First-principles data

Task: estimate the r2SCAN result for tetragonal Ni2Pt3 [I4/mmm, No. 139].
Answer: largest atom-resolved magnetic moment 1.02 μB, magnetisation μ0M 0.51 T, magnitude of the spin polarisation of the Fermi-level density of states 59 % and min(E_non-FM) − EFM 13 meV per magnetic atom

Q: What does r2SCAN give for trigonal Sc4Ta2C5 [P-3m1, No. 164] (remark: the magnetic order is undecided)?
A: The largest atom-resolved magnetic moment is 0.24 μB, the magnetisation μ0M is 0.03 T, the magnitude of the spin polarisation of the Fermi-level density of states is 36 % and the min(E_non-FM) − EFM is 0.0 meV per magnetic atom.

Q: What does r²SCAN+U give for orthorhombic K2TiCl4 [Pbam, No. 55]?
A: The largest atom-resolved magnetic moment is 1.57 μB, the magnetisation μ0M is 0.00 T and the min(E_non-FM) − EFM is -1 meV per magnetic atom.

Task: estimate the HSE06 result for FeIn2CrO6 [R3].
Answer: largest atom-resolved magnetic moment 4.03 μB, magnetisation μ0M 0.21 T and min(E_non-FM) − EFM -10 meV per magnetic atom

Q: What does r²SCAN+U+rVV10 give for NiMoO4 [P-1] (remark: the magnetic order is undecided)?
A: The largest atom-resolved magnetic moment is 1.69 μB, the magnetisation μ0M is 0.32 T and the min(E_non-FM) − EFM is -1 meV per magnetic atom.
In the lab, NiMoO4 (C2/m) shows an ordered moment of 1.45 μB (for Ni, 1.5 K, neutron powder diffraction).

Q: What does r2SCAN give for triclinic Ag11AlTcO4(PO4)3 [P1, No. 1]?
A: The largest atom-resolved magnetic moment is 2.06 μB, the magnetisation μ0M is 0.00 T and the min(E_non-FM) − EFM is -1 meV per magnetic atom.

Task: estimate the r²SCAN+rVV10 result for KBa2MgMn4As5 [P4mm].
Answer: largest atom-resolved magnetic moment 3.97 μB, magnetisation μ0M 0.00 T and min(E_non-FM) − EFM -427 meV per magnetic atom

Task: estimate the r²SCAN+rVV10 result for trigonal MnAuF9 [P-3, No. 147] (remark: the magnetic order is undecided).
Answer: largest atom-resolved magnetic moment 2.25 μB, magnetisation μ0M 0.00 T and min(E_non-FM) − EFM -0.3 meV per magnetic atom

Q: What does r²SCAN+U+rVV10 give for orthorhombic NaNi2CoO4 [Cmmm, No. 65]?
A: The largest atom-resolved magnetic moment is 1.66 μB, the magnetisation μ0M is 0.00 T and the min(E_non-FM) − EFM is -109 meV per magnetic atom.

Task: estimate the r2SCAN result for tetragonal Co3Cu6Ag2Au2Al6 [I4/mmm, No. 139] (remark: the magnetic order is undecided).
Answer: largest atom-resolved magnetic moment 0.82 μB, magnetisation μ0M 0.03 T, magnitude of the spin polarisation of the Fermi-level density of states 6 % and min(E_non-FM) − EFM -2 meV per magnetic atom

Task: estimate the r2SCAN result for Ru3Ta4O14 [P42/mnm] (remark: the magnetic order is undecided).
Answer: largest atom-resolved magnetic moment 0.43 μB, magnetisation μ0M 0.10 T, magnitude of the spin polarisation of the Fermi-level density of states 100 % and min(E_non-FM) − EFM 3.8 meV per magnetic atom

Q: What does r2SCAN give for trigonal Ti5Ir4 [P-3m1, No. 164] (remark: the magnetic order is undecided)?
A: The largest atom-resolved magnetic moment is 0.31 μB, the magnetisation μ0M is 0.06 T, the magnitude of the spin polarisation of the Fermi-level density of states is 59 % and the min(E_non-FM) − EFM is 0.0 meV per magnetic atom.

Task: estimate the r2SCAN result for tetragonal Fe2Co2BAs2 [I4/m, No. 87].
Answer: largest atom-resolved magnetic moment 2.41 μB, magnetisation μ0M 0.00 T, magnitude of the spin polarisation of the Fermi-level density of states 0.00 % and min(E_non-FM) − EFM -25 meV per magnetic atom

Q: What does r2SCAN give for tetragonal Mg3Co4ZnGe3Sb [P4/nmm, No. 129]?
A: The largest atom-resolved magnetic moment is 0.89 μB, the magnetisation μ0M is 0.00 T, the magnitude of the spin polarisation of the Fermi-level density of states is 0.00 % and the min(E_non-FM) − EFM is -17 meV per magnetic atom.

Task: estimate the r2SCAN result for cubic FeIrAl2 [Fm-3m, No. 225].
Answer: largest atom-resolved magnetic moment 1.21 μB, magnetisation μ0M 0.00 T, magnitude of the spin polarisation of the Fermi-level density of states 0.00 % and min(E_non-FM) − EFM -54.9 meV per magnetic atom

Task: estimate the r²SCAN+rVV10 result for orthorhombic Ba5NiBi2 [Pbam, No. 55] (remark: the magnetic order is undecided).
Answer: largest atom-resolved magnetic moment 0.12 μB, magnetisation μ0M 0.03 T and magnitude of the spin polarisation of the Fermi-level density of states 52 %

Task: estimate the r2SCAN result for NiPd4Pt3 [I4/mmm].
Answer: largest atom-resolved magnetic moment 1.29 μB, magnetisation μ0M 0.00 T, magnitude of the spin polarisation of the Fermi-level density of states 0.00 % and min(E_non-FM) − EFM -19 meV per magnetic atom

Task: estimate the r2SCAN result for rhombohedral Mn9Pd10Ge8 [R3, No. 146].
Answer: largest atom-resolved magnetic moment 4.05 μB, magnetisation μ0M 1.01 T, magnitude of the spin polarisation of the Fermi-level density of states 22 % and min(E_non-FM) − EFM 60 meV per magnetic atom

Task: estimate the r²SCAN+U result for monoclinic Ca9Ni8FeO18 [C2/m, No. 12].
Answer: largest atom-resolved magnetic moment 3.52 μB, magnetisation μ0M 0.00 T and min(E_non-FM) − EFM -1 meV per magnetic atom

Q: What does r2SCAN give for monoclinic Fe4Ni5 [C2/m, No. 12]?
A: The largest atom-resolved magnetic moment is 3.02 μB, the magnetisation μ0M is 1.76 T, the magnitude of the spin polarisation of the Fermi-level density of states is 58 % and the min(E_non-FM) − EFM is 58 meV per magnetic atom.

Q: What does r2SCAN give for monoclinic NiInAlBr6 [P2_1/m, No. 11] (remark: the magnetic order is undecided)?
A: The largest atom-resolved magnetic moment is 1.57 μB, the magnetisation μ0M is 0.07 T and the min(E_non-FM) − EFM is -3 meV per magnetic atom.

Task: estimate the r2SCAN result for rhombohedral CsBa3Ir6O19 [R3, No. 146].
Answer: largest atom-resolved magnetic moment 0.41 μB, magnetisation μ0M 0.00 T, magnitude of the spin polarisation of the Fermi-level density of states 0.00 % and min(E_non-FM) − EFM -8 meV per magnetic atom

Q: What does r2SCAN give for rhombohedral Ba3NiO4 [R-3c, No. 167] (remark: the magnetic order is undecided)?
A: The largest atom-resolved magnetic moment is 1.34 μB, the magnetisation μ0M is 0.16 T and the min(E_non-FM) − EFM is 0.0 meV per magnetic atom.

Q: What does r2SCAN give for CoRhGa2 [P4/mmm]?
A: The largest atom-resolved magnetic moment is 0.98 μB, the magnetisation μ0M is 0.00 T, the magnitude of the spin polarisation of the Fermi-level density of states is 0.00 % and the min(E_non-FM) − EFM is -7 meV per magnetic atom.

Q: What does r2SCAN give for tetragonal Bi8Cu7RuO8Se8 [P-4m2, No. 115] (remark: the magnetic order is undecided)?
A: The largest atom-resolved magnetic moment is 1.87 μB and the magnetisation μ0M is 0.06 T.

Task: estimate the r2SCAN result for tetragonal Ni3Be2 [I4/mmm, No. 139] (remark: the magnetic order is undecided).
Answer: largest atom-resolved magnetic moment 0.83 μB, magnetisation μ0M 0.18 T, magnitude of the spin polarisation of the Fermi-level density of states 34 % and min(E_non-FM) − EFM 0.0 meV per magnetic atom

Q: What does r2SCAN give for ThMnNi4 [F-43m]?
A: The largest atom-resolved magnetic moment is 4.12 μB, the magnetisation μ0M is 0.70 T, the magnitude of the spin polarisation of the Fermi-level density of states is 38 % and the min(E_non-FM) − EFM is 86 meV per magnetic atom.

Task: estimate the r2SCAN result for Fe3Co4Al [Im-3m].
Answer: largest atom-resolved magnetic moment 3.05 μB, magnetisation μ0M 1.90 T, magnitude of the spin polarisation of the Fermi-level density of states 62 % and min(E_non-FM) − EFM 205 meV per magnetic atom

Q: What does r2SCAN give for Rh6Pt26C [Pm-3m]?
A: The largest atom-resolved magnetic moment is 0.68 μB, the magnetisation μ0M is 0.32 T, the magnitude of the spin polarisation of the Fermi-level density of states is 12 % and the min(E_non-FM) − EFM is 11 meV per magnetic atom.

Q: What does r2SCAN give for TiFe14Co26Ni4Cu2Ga16Ge [Pm] (remark: the magnetic order is undecided)?
A: The largest atom-resolved magnetic moment is 3.08 μB, the magnetisation μ0M is 1.17 T, the magnitude of the spin polarisation of the Fermi-level density of states is 10 % and the min(E_non-FM) − EFM is -1 meV per magnetic atom.

Q: What does r2SCAN give for orthorhombic CrPO4 [Pnma, No. 62]?
A: The largest atom-resolved magnetic moment is 2.38 μB, the magnetisation μ0M is 0.00 T and the min(E_non-FM) − EFM is -5 meV per magnetic atom.
In the lab, CrPO4 (β, CrVO4 type, Cmcm) shows an ordered moment of 2.5 μB (for Cr, neutron diffraction).

Task: estimate the r2SCAN result for orthorhombic YNi4Ru [Cmmm, No. 65].
Answer: largest atom-resolved magnetic moment 1.09 μB, magnetisation μ0M 0.43 T, magnitude of the spin polarisation of the Fermi-level density of states 37 % and min(E_non-FM) − EFM 28 meV per magnetic atom